hybrid DFT (HSE06) gives tetragonal CaCo2Pb2 (No. 139) an elastic tensor component C33 of 126.5 GPa, an elastic tensor component C44 of 24.45 GPa, a VRH Poisson's ratio of 0.314, a vL (polycrystal) of 3.580 km s⁻¹, an isotropic aggregate VS of 1.863 km s⁻¹ and a Debye temperature from elastic wave velocities of 224.6 K.
DFT (PBEsol) gives Ru4PdGa5 (P4/mmm) an elastic tensor component C33 of 312.2 GPa, an elastic tensor component C44 of 95.63 GPa, a VRH Poisson's ratio of 0.318, a vL (polycrystal) of 5.574 km s⁻¹, an isotropic aggregate VS of 2.879 km s⁻¹ and a Debye temperature from elastic wave velocities of 402.7 K.
DFT (r2SCAN) predicts that trigonal GaAl2Sb3 (No. 156) has an elastic tensor component C33 of 111.3 GPa, an elastic tensor component C44 of 29.22 GPa, a VRH Poisson's ratio of 0.251, a Vickers hardness predicted by an empirical model of 4.977 GPa, a vL (polycrystal) of 4.634 km s⁻¹ and an isotropic aggregate VS of 2.672 km s⁻¹.
DFT (PBEsol) gives tetragonal Ti5WRe4 (No. 123) (at 4 GPa) an elastic tensor component C33 of 348.5 GPa, an elastic tensor component C44 of 69.84 GPa, a VRH Poisson's ratio of 0.365, a vL (polycrystal) of 5.138 km s⁻¹, an isotropic aggregate VS of 2.369 km s⁻¹ and a Debye temperature from elastic wave velocities of 325.3 K.
DFT (r2SCAN) gives LaRhAl4Si2 (P4/mmm) an elastic tensor component C33 of 184.1 GPa, an elastic tensor component C44 of 69.71 GPa, a VRH Poisson's ratio of 0.282, a vL (polycrystal) of 6.204 km s⁻¹, an isotropic aggregate VS of 3.421 km s⁻¹ and a Debye temperature from elastic wave velocities of 432.0 K. Experiment gives LaRhAl4Si2 (P4/mmm) a Debye temperature of 414 K (tetragonal, isostructural to EuRhAl4Si2, single crystal, calorimetric, heat capacity).
vdW-DF2 predicts that tetragonal La3AuN3 (No. 123) has an elastic tensor component C33 of 222.7 GPa, an elastic tensor component C44 of 48.73 GPa, a VRH Poisson's ratio of 0.276, a vL (polycrystal) of 4.768 km s⁻¹, an isotropic aggregate VS of 2.652 km s⁻¹ and a Debye temperature from elastic wave velocities of 324.5 K.
DFT (PBEsol) gives tetragonal GaAsS4 (No. 82) an elastic tensor component C33 of 41.02 GPa, an elastic tensor component C44 of 23.84 GPa, a VRH Poisson's ratio of 0.222, a vL (polycrystal) of 3.432 km s⁻¹, an isotropic aggregate VS of 2.051 km s⁻¹ and a Debye temperature from elastic wave velocities of 236.8 K.
hybrid DFT (HSE06) predicts that hexagonal YRu2Cu3 (No. 191) has an elastic tensor component C33 of 273.2 GPa, an elastic tensor component C44 of 63.95 GPa, a VRH Poisson's ratio of 0.356, a vL (polycrystal) of 4.943 km s⁻¹, an isotropic aggregate VS of 2.340 km s⁻¹ and a Debye temperature from elastic wave velocities of 315.6 K.
DFT (PBEsol) gives hexagonal MgZrPd2 (No. 194) an elastic tensor component C33 of 223.6 GPa, an elastic tensor component C44 of 32.85 GPa, a VRH Poisson's ratio of 0.359, a vL (polycrystal) of 4.898 km s⁻¹, an isotropic aggregate VS of 2.297 km s⁻¹ and a Debye temperature from elastic wave velocities of 296.4 K.
DFT (r2SCAN) gives Sc3Au2Cu (P-3m1) an elastic tensor component C33 of 166.9 GPa, an elastic tensor component C44 of 37.77 GPa, a VRH Poisson's ratio of 0.332, a vL (polycrystal) of 4.310 km s⁻¹, an isotropic aggregate VS of 2.161 km s⁻¹ and a Debye temperature from elastic wave velocities of 272.1 K.
r2SCAN+D3(BJ) gives tetragonal GeS2 (No. 137) an elastic tensor component C33 of 27.82 GPa, an elastic tensor component C44 of 11.97 GPa and a VRH Poisson's ratio of 0.261.
DFT (r2SCAN) gives α-AgGaO2 an elastic tensor component C33 of 450.9 GPa, an elastic tensor component C44 of 14.07 GPa and a VRH Poisson's ratio of 0.360.
DFT (PBEsol) predicts that tetragonal Lu2ScInN (No. 123) (at the lattice parameters of Y2ScInN) has an elastic tensor component C33 of 182.5 GPa, an elastic tensor component C44 of 72.34 GPa, a VRH Poisson's ratio of 0.176, a vL (polycrystal) of 4.468 km s⁻¹, an isotropic aggregate VS of 2.802 km s⁻¹ and a Debye temperature from elastic wave velocities of 337.5 K.
hybrid DFT (HSE06) predicts that rhombohedral ZrTiNi2Si2 (No. 160) has an elastic tensor component C33 of 298.0 GPa, an elastic tensor component C44 of 94.04 GPa, a VRH Poisson's ratio of 0.255, a vL (polycrystal) of 7.184 km s⁻¹, an isotropic aggregate VS of 4.120 km s⁻¹ and a Debye temperature from elastic wave velocities of 552.1 K.
DFT (PBEsol) predicts that tetragonal NbIr2Al3 (No. 123) (at the lattice parameters of NbNi2Al3) has an elastic tensor component C33 of 362.4 GPa, an elastic tensor component C44 of 182.6 GPa, a VRH Poisson's ratio of 0.286, a vL (polycrystal) of 6.418 km s⁻¹, an isotropic aggregate VS of 3.512 km s⁻¹ and a Debye temperature from elastic wave velocities of 493.0 K.
DFT (PBEsol) predicts that tetragonal ordered Al0.2Sc0.8N (No. 87) has an elastic tensor component C33 of 408.0 GPa, an elastic tensor component C44 of 175.1 GPa, a VRH Poisson's ratio of 0.203, a vL (polycrystal) of 10.02 km s⁻¹, an isotropic aggregate VS of 6.119 km s⁻¹ and a Debye temperature from elastic wave velocities of 913.3 K.
DFT (PBEsol) gives tetragonal ZnTaNi2 (No. 123) an elastic tensor component C33 of 233.4 GPa, an elastic tensor component C44 of 125.7 GPa, a VRH Poisson's ratio of 0.336, a vL (polycrystal) of 4.926 km s⁻¹, an isotropic aggregate VS of 2.446 km s⁻¹ and a Debye temperature from elastic wave velocities of 350.5 K.
DFT (PBEsol) gives trigonal Si2Ge3C (No. 156) an elastic tensor component C33 of 221.2 GPa, an elastic tensor component C44 of 49.40 GPa, a VRH Poisson's ratio of 0.277, a Vickers hardness predicted by an empirical model of 7.082 GPa, a vL (polycrystal) of 5.862 km s⁻¹ and an isotropic aggregate VS of 3.258 km s⁻¹.
SG4 predicts that tetragonal Zr3ZnIn2 (No. 123) has an elastic tensor component C33 of 151.1 GPa, an elastic tensor component C44 of 81.91 GPa, a VRH Poisson's ratio of 0.289, a vL (polycrystal) of 4.745 km s⁻¹, an isotropic aggregate VS of 2.585 km s⁻¹ and a Debye temperature from elastic wave velocities of 315.5 K.
DFT (r2SCAN) predicts that trigonal Nb3TiB2Sn2 (No. 156) has an elastic tensor component C33 of 263.5 GPa, an elastic tensor component C44 of 115.1 GPa, a VRH Poisson's ratio of 0.259, a vL (polycrystal) of 5.958 km s⁻¹, an isotropic aggregate VS of 3.400 km s⁻¹ and a Debye temperature from elastic wave velocities of 443.9 K.
DFT (PBEsol) gives tetragonal SrNi2SiGe (No. 107) an elastic tensor component C33 of 103.9 GPa, an elastic tensor component C44 of 54.11 GPa, a VRH Poisson's ratio of 0.263, a vL (polycrystal) of 4.904 km s⁻¹, an isotropic aggregate VS of 2.779 km s⁻¹ and a Debye temperature from elastic wave velocities of 359.8 K.
DFT (r2SCAN) predicts that tetragonal AgSc2AsSe2 (No. 119) (at the lattice parameters of AgIn2AsSe2) has an elastic tensor component C33 of 58.60 GPa, an elastic tensor component C44 of 10.51 GPa, a VRH Poisson's ratio of 0.416, a vL (polycrystal) of 3.851 km s⁻¹, an isotropic aggregate VS of 1.460 km s⁻¹ and a Debye temperature from elastic wave velocities of 162.0 K.
DFT (PBEsol) predicts that tetragonal ScCrIr6 (No. 123) has an elastic tensor component C33 of 486.1 GPa, an elastic tensor component C44 of 251.8 GPa, a VRH Poisson's ratio of 0.253, a vL (polycrystal) of 5.490 km s⁻¹, an isotropic aggregate VS of 3.157 km s⁻¹ and a Debye temperature from elastic wave velocities of 432.2 K.
SOGGA gives tetragonal Ca2MgZnN (No. 123) an elastic tensor component C33 of 116.8 GPa, an elastic tensor component C44 of 42.46 GPa, a VRH Poisson's ratio of 0.223, a vL (polycrystal) of 5.978 km s⁻¹, an isotropic aggregate VS of 3.572 km s⁻¹ and a Debye temperature from elastic wave velocities of 433.9 K.
hybrid DFT (HSE06) predicts that tetragonal AlPd6Te (No. 123) (at the lattice parameters of ScPd6Te) has an elastic tensor component C33 of 165.2 GPa, an elastic tensor component C44 of 38.09 GPa, a VRH Poisson's ratio of 0.366, a vL (polycrystal) of 4.163 km s⁻¹, an isotropic aggregate VS of 1.915 km s⁻¹ and a Debye temperature from elastic wave velocities of 254.4 K.
DFT (PBEsol) gives tetragonal ScZr4TiSi4 (No. 83) an elastic tensor component C33 of 200.3 GPa, an elastic tensor component C44 of 117.9 GPa, a VRH Poisson's ratio of 0.230, a vL (polycrystal) of 6.933 km s⁻¹, an isotropic aggregate VS of 4.106 km s⁻¹ and a Debye temperature from elastic wave velocities of 519.0 K.
DFT (PBEsol) predicts that CuGa2Te4 (I-42m) (started as I-42m) has an elastic tensor component C33 of 50.46 GPa, an elastic tensor component C44 of 22.60 GPa, an E − E(Fmm2) of -0.71 meV/atom, a VRH Poisson's ratio of 0.309, a vL (polycrystal) of 3.124 km s⁻¹ and an isotropic aggregate VS of 1.642 km s⁻¹.
DFT (PBEsol) predicts that tetragonal BaCuPS4 (No. 82) has an elastic tensor component C33 of 32.57 GPa, an elastic tensor component C44 of 9.27 GPa, a VRH Poisson's ratio of 0.360, a vL (polycrystal) of 3.861 km s⁻¹, an isotropic aggregate VS of 1.804 km s⁻¹ and a Debye temperature from elastic wave velocities of 205.8 K.
DFT (r2SCAN) predicts that tetragonal PrSeCl (No. 129) has an elastic tensor component C33 of 133.3 GPa, an elastic tensor component C44 of 16.04 GPa, a maximum local spin moment of 1.885 μB, a VRH Poisson's ratio of 0.338, a vL (polycrystal) of 4.119 km s⁻¹ and an isotropic aggregate VS of 2.037 km s⁻¹.
DFT (PBEsol) predicts that tetragonal Y3ZnN (No. 123) has an elastic tensor component C33 of 123.5 GPa, an elastic tensor component C44 of 61.18 GPa, a VRH Poisson's ratio of 0.271, a vL (polycrystal) of 5.012 km s⁻¹, an isotropic aggregate VS of 2.809 km s⁻¹ and a Debye temperature from elastic wave velocities of 341.9 K.
DFT (r2SCAN) gives TlGaF6 (R-3) (on the lattice of InGaF6) an elastic tensor component C33 of 88.89 GPa, an elastic tensor component C44 of 48.60 GPa, a vL (polycrystal) of 3.512 km s⁻¹, an isotropic aggregate VS of 2.033 km s⁻¹ and a Debye temperature from elastic wave velocities of 286.3 K.
hybrid DFT (HSE06) predicts that tetragonal Ba2BiH (No. 129) has an elastic tensor component C33 of 74.18 GPa, an elastic tensor component C44 of 16.10 GPa, a VRH Poisson's ratio of 0.216, a vL (polycrystal) of 3.068 km s⁻¹, an isotropic aggregate VS of 1.846 km s⁻¹ and a Debye temperature from elastic wave velocities of 189.2 K.